DFT results

Mg6SnO8 (Fm-3m) | PBEsol | theoretical band gap 3.78 eV
ordered SrSnSe0.5S1.5 (I4/mmm) | HSE06 | theoretical band gap 0.33 eV
SnAsS3 (R-3) | rev-vdW-DF2 | theoretical band gap 0.65 eV
FeNi (P4/mmm), on the lattice of FePt | PBEsol | theoretical band gap 0.00 eV
ordered Zr0.5Ti0.5Se1.5Te0.5 (Cm), -3% biaxial strain in the (100) plane | HSE06 | theoretical band gap 0.00 eV
LaIr2Sn2 (I4/mmm) | SCAN | theoretical band gap 0.00 eV
ordered MoZrS2.5Te1.5 (P3m1), on the lattice of Mo2W2S5Te3 | rSCAN | theoretical band gap 0.00 eV
calcite-type FeBO3 | LDA | theoretical band gap 0.77 eV
MgNbFeAl (F-43m) | r2SCAN | theoretical band gap 0.71 eV
MgSiO3 post-perovskite (Cmcm), -1% biaxial strain in the (001) plane | HSE06 | theoretical band gap 7.32 eV; vs experiment: unstrained MgSiO3 (enstatite, Pbca): band gap 8.8 eV (300 K, normal-incidence specular reflectance)
WTiSSe2Te (P3m1) | HSE06 | theoretical band gap 0.00 eV
CsK2AsO4 (I-42m), +1% uniaxial strain along [110], other dimensions held | HSE06 | theoretical band gap 5.16 eV
SnGe4Pb7 (P3m1) | PBEsol | theoretical band gap 0.00 eV
C2H4N2Te2 (P21/c) | r2SCAN+D3(BJ) | theoretical band gap 1.16 eV
Sc2MnCdC (P4/mmm) | HSE03 (remark: not the ground state; doubtful) | theoretical band gap 0.00 eV
ordered Ca3Sn0.5Si0.5O (Fm-3m) | HSE06 | theoretical band gap 0.45 eV
SrAg2Al3 (P6/mmm) | HSE06 | theoretical band gap 0.00 eV
SnSi2O6 (C222) | PBE0@PBE | theoretical band gap 5.98 eV
ordered HgSe0.8Te0.2 (P3m1) | r2SCAN | theoretical band gap 0.00 eV
CaPbMo2O8 (I-4) | DD-RSH-CAM | theoretical band gap 5.04 eV
Si5GeSn4 (R3m), +1% biaxial strain in the (10-10) plane, other dimensions held | r2SCAN | theoretical band gap 0.00 eV
Ta5VAg2 (P-4m2) | PBEsol+DMFT | theoretical band gap 0.00 eV
YTaN2O (P4mm), at 10 GPa | PBEsol | theoretical band gap 0.71 eV; vs experiment: YTaN2O (alloy, Pnma) at ambient pressure: band gap 2.1 eV (diffuse reflectance)
Ba4As2O (I4mm) | B3LYP | theoretical band gap 1.73 eV
PdTl6 (P4/mmm) | HSE12s+SOC | theoretical band gap 0.00 eV
CuInSn2O6 (R3) | LDA+U | theoretical band gap 0.00 eV
Ti6Sb2O (C2/m) | HISS | theoretical band gap 0.00 eV
FeO4 (C2/c), at 1.5 GPa | ωB97X | theoretical band gap 6.63 eV
ordered GaTe0.5Se0.5 (P63mc) | r2SCAN+D3(BJ) | theoretical band gap 0.90 eV; vs experiment: GaTe0.5Se0.5 (alloy, monoclinic, C2/m): band gap 1.8 eV (nanostructure, photoluminescence)
CuBC4N4 (P-43m) | r2SCAN | theoretical band gap 3.45 eV
Rb3TaTe4 (I-43m), +2.4% biaxial strain in the (001) plane | PBEsol | theoretical band gap 1.32 eV
ordered HgS0.2Se0.2Te0.6 (R3m), +1.6% biaxial strain in the (0001) plane | r2SCANh | theoretical band gap 0.00 eV